Simulation summary

| crystal | space group | system | method | volume [Å³/atom] | experiment |
|---|---|---|---|---|---|
| ordered Si0.5Ge2.5P4 | Pm | - | PET-OMat-S (machine-learned potential) | 23.3 | - |
| ordered AlP0.5As0.5 | R3m | - | MS2 | 21.6 | - |
| CLYC (caesium lithium yttrium chloride) | - | - | r²SCAN | 28.9 | volume = 28.82 Å³/atom (diffraction) |
| ordered Mg0.125Hg0.875O | P3m1 | - | GGA-PBE | 17.8 | - |
| Mn3WSb4 | P2/m | - | GGA-PBEsol | 19.0 | - |
| InAlAsSb | Pmm2 | +1.2% biaxial strain in the (001) plane | GGA-PBE | 29.8 | - |
| Cu2NiS3 | P-6m2 | - | GGA-PBE | 16.6 | - |
| ordered Ge0.375Si0.625 | P3m1 | - | GFN1-xTB (tight binding) | 22.9 | - |
| SrLaCuO4 | Cmmm | -0.8% biaxial strain in the (001) plane | GGA-PBEsol | 12.8 | - |
| CSi3 | P3m1 | +1.2% uniaxial strain along [0001] | Tersoff (force field) | 14.6 | - |
| ordered MnS0.5Se0.5 | P-6m2 | +1% uniaxial strain along [1-100] | GGA-PBEsol | 16.0 | - |
| NaLiSO | P3m1 | at 20 GPa | CHGNet 0.3.0 (machine-learned potential) | 11.7 | - |
| PbHfO2S | P4/mmm | - | PET-OMAD-S (machine-learned potential) | 17.0 | - |
| Hf4CN3 | C2/m | +3% biaxial strain in the (001) plane | CHGNet 0.3.0 (machine-learned potential) | 12.2 | - |
| Cu3Zn | Pmmm | - | GGA-PBEsol | 11.9 | - |
| RhNiAl2 | C2/m | - | GGA-PBEsol | 13.0 | - |
| TaVMoO8 | Cm | - | PET-OMat-S (machine-learned potential) | 13.8 | - |
| sodium metaniobate (NaNbO3) | Amm2 | -2% uniaxial strain along [010] | GGA-PBE | 12.6 | unstrained NaNbO3 (Pbcm): volume = 11.88 Å³/atom (diffraction) |
| Lu3Fe4Sn4 | Immm | - | GGA-PBE | 20.1 | - |
| CuPt-ordered In2PAs | R3m | - | GGA-PBE | 28.0 | - |
| MgAl2S2Se2 | R-3m | -0.8% biaxial strain in the (0001) plane | LDA | 21.6 | - |
| ZrTiBr3Cl3 | P31m | +1% biaxial strain in the (0001) plane | vdW-DF-C09 | 25.7 | - |
| Ti12In2SnSi | P-6m2 | - | MACE-MPA-0 (machine-learned potential) | 17.4 | - |
| copper metastannate (CuSnO3) | R32 | - | GGA-PBEsol | 11.2 | - |